tetragonal Ti2TaAl (P4/mmm) | DFT-r2SCAN | cell volume per atom: 16.9 A^3/atom
alpha-PbO2-type germanium oxide, biaxial ε_∥ = -3%, (010) plane | DFT-HSE06 | cell volume per atom: 8.8 A^3/atom; vs observed: unstrained GeO2 (P42/mnm): volume 9.20 Å³/atom (diffraction)
tetragonal Sr2AgBi (P4/mmm), P4/mmm (form 1) before relaxation | N12 | cell volume per atom: 32.0 A^3/atom
tetragonal ordered Rb0.5K0.5Br0.5I0.5 (P4/mmm), biaxial ε_∥ = +0.8%, (110) plane | PET-OMat-S+D3(BJ) (machine-learned potential) | cell volume per atom: 43.1 A^3/atom